Calculated properties

Nb<sub>3</sub>B<sub>2</sub> (P4/mbm, No. 127), S<sub>B</sub> defect, substitution level 1/12 by TM (remark: doubtful: it includes the strain energy of another functional's geometry) => substitution energy 0.09 eV
RhSn4 (I41/acd), (110) surface, 8.9 Å film by SG4 (remark: doubtful: it includes the strain energy of another functional's geometry) => surface energy σ 0.87 J/m2
LaIrCoO<sub>6</sub> (P312, No. 149), (11-20) facet, slab thickness = 10.1 Å by HSE06 (remark: doubtful: this k-mesh is coarse for a metal) => ionization energy 6.89 eV
Ba<sub>3</sub>PtO<sub>4</sub> (I4/mmm, No. 139), Fe<sub>Pt</sub> defect, substitution level 1/4 by PBEsol+SOC => total magnetization of the cell 2.011 μ_B, largest single-site spin moment (m<sub>max</sub>) 1.970 μ_B, largest orbital moment magnitude on any atom 0.166 μ_B
Heusler TiCo<sub>2</sub>Al, Cr<sub>Co</sub> defect, substitution level 1/16 by PBEsol => substitution energy 1.16 eV
VNiSi (Pnma, No. 62), (010) facet, slab thickness = 5.3 Å by BEEF-vdW (remark: doubtful: it includes the strain energy of another functional's geometry) => surface energy σ 2.65 J/m2
Ru<sub>4</sub>Rh<sub>3</sub>Co<sub>5</sub> (P3m1, No. 156) by PBEsol => E<sub>f</sub> 0.09 eV per atom
Sr7PbO8 (Fm-3m) by r²SCAN+rVV10 => hole conductivity effective mass (directional harmonic mean) 0.865 m_e
TaSi<sub>7</sub>C<sub>8</sub> (Cm, No. 8), Ta<sub>Si</sub><sup>×</sup> defect (site 7 of 7), 32-atom supercell, elemental reference states by r2SCAN => formation energy 2.78 eV
MgTi2Pd4Zn (R-3m), neutral Mg vacancy, 32-atom cell, from the pure elements by SevenNet-l3i5 (machine-learned potential) => formation energy 1.26 eV
HgZnTe2 (Pna21), (100) surface, 7.7 Å film by HISS => calculated E<sub>g</sub> 2.12 eV
YbCu<sub>4</sub>Cd (F-43m, No. 216), Yb<sub>Cd</sub><sup>×</sup> defect, 24-atom supercell by r²SCAN+SOC (remark: doubtful: the average over energy may be far from the value at the Fermi level itself, and can even change the other way) => mean density of states in a window of roughly ±0.4 eV centred on E<sub>F</sub> 2.010 states/eV per atom
NbCo<sub>3</sub> (R-3m, No. 166) by SevenNet-l3i5 (machine-learned potential) => shear modulus (VRH average) 59.33 GPa, Hill-averaged Young's modulus 163.5 GPa, elastic constant C<sub>11</sub> 309.5 GPa, elastic constant C<sub>12</sub> 188.9 GPa, elastic constant C<sub>13</sub> 171.8 GPa, elastic constant C<sub>33</sub> 321.8 GPa
Ca<sub>2</sub>Cu<sub>4</sub>SiGe (P-3m1, No. 164), (10-10) facet, slab thickness = 10.6 Å by optB88-vdW => calculated E<sub>g</sub> 0.00 eV
PtPdNi<sub>2</sub> (R3m, No. 160) by HSE06 (remark: doubtful: it includes the strain energy of another functional's geometry) => E<sub>f</sub> -0.25 eV per atom
Mn<sub>3</sub>Fe<sub>4</sub> (C2/m, No. 12), (110) facet, slab thickness = 7.6 Å by HISS (remark: doubtful: it includes the strain energy of another functional's geometry) => surface energy σ 2.21 J/m2
LiNbO3-type MgTiO<sub>3</sub> by r²SCAN+D3(BJ) => hole conductivity effective mass (directional harmonic mean) 1.956 m_e
In<sub>2</sub>PAs (Pca2<sub>1</sub>, No. 29), (100) facet, slab thickness = 10.9 Å by PBEsol => ionization energy 4.90 eV
Y<sub>3</sub>NiZn<sub>2</sub>Al<sub>3</sub> (P-62m, No. 189), V<sub>Y</sub><sup>×</sup> defect, 27-atom supercell by PBEsol => mean density of states in a window of roughly ±0.4 eV centred on E<sub>F</sub> 0.699 states/eV per atom
YScN<sub>2</sub> (I4<sub>1</sub>/amd, No. 141) by rev-vdW-DF2 (remark: doubtful: it includes the strain energy of another functional's geometry) => E<sub>f</sub> -1.98 eV per atom
RuIrPd (P3m1), (11-20) surface, 5.4 Å film by LDA => mean density of states in a window of roughly ±0.2 eV centred on E<sub>F</sub> 1.388 states/eV per atom
AgAlSiS<sub>4</sub> (I-4, No. 82), Zn<sub>Al</sub> defect, substitution level 1/5 by SevenNet-0 (machine-learned potential) => substitution energy 1.36 eV
NiAu<sub>8</sub> (I4/mmm, No. 139), (001) facet, slab thickness = 8.0 Å by r2SCAN (remark: doubtful: it includes the strain energy of another functional's geometry) => surface energy σ 1.10 J/m2
Zn<sub>8</sub>S<sub>5</sub>Se<sub>3</sub> (Pmm2, No. 25), Br<sub>Se</sub> defect (site 2 of 2), substitution level 1/6 by PBEsol => calculated width of the largest electronic gap close to E<sub>F</sub> 1.581 eV, calculated electronic gap between occupied and empty levels 0.000 eV
KNaNbOF<sub>5</sub> (P4/nmm, No. 129), (100) facet, slab thickness = 6.0 Å by PBEsol+DMFT => largest paramagnetic-state d-shell local moment at long times 0.056 μ_B, max. d-shell μ<sub>inst</sub> 1.266 μ_B
Hg<sub>3</sub>STe<sub>2</sub> (Imm2, No. 44), (010) facet, slab thickness = 6.7 Å by r2SCAN => EA 4.20 eV
CsCOF<sub>3</sub> (P2<sub>1</sub>/c, No. 14), V<sub>F</sub><sup>×</sup> defect (2-fold site), 24-atom supercell by PBEsol => total magnetization of the cell 1 μ_B, largest single-site spin moment (m<sub>max</sub>) 0.207 μ_B
Cs<sub>2</sub>TeCl<sub>4</sub>Br<sub>2</sub> (I4/mmm, No. 139) by PBEsol => elastic constant C<sub>13</sub> 7.85 GPa, elastic constant C<sub>33</sub> 16.44 GPa, elastic constant C<sub>44</sub> 7.27 GPa, Poisson's ratio (Voigt–Reuss–Hill average) 0.262, polycrystalline longitudinal sound velocity 2.221 km s⁻¹, shear sound speed (polycrystalline) 1.261 km s⁻¹
Ni2SnS4 (Fd-3m) by r2SCAN => mass density 4.760 g/cm3, mean nearest-neighbour (NN) spacing 2.368 Å, a 10.06 Å, Sn–neighbour distance averaged over the 4 closest atoms 2.488 Å
γ-GaSe (R3m), Hf substituting for Ga (site 2 of 2), 1 in 14 by M08-HX (remark: doubtful) => calculated width of the largest electronic gap close to E<sub>F</sub> 2.724 eV; vs experiment: undoped GaSe (R3m): band gap = 2.1 eV (Photoluminescence)
Rh<sub>5</sub>Pt<sub>3</sub> (P4/mmm, No. 123), (110) facet, slab thickness = 3.8 Å by r2SCAN => mean nearest-neighbour (NN) spacing 2.596 Å, film thickness t from the outermost nuclear positions 1.861 Å, smallest interatomic separation 2.556 Å
Mg<sub>8</sub>PdAu<sub>2</sub> (Immm, No. 71) by r²SCAN+SOC => mean density of states in a window of roughly ±0.4 eV centred on E<sub>F</sub> 0.319 states/eV per atom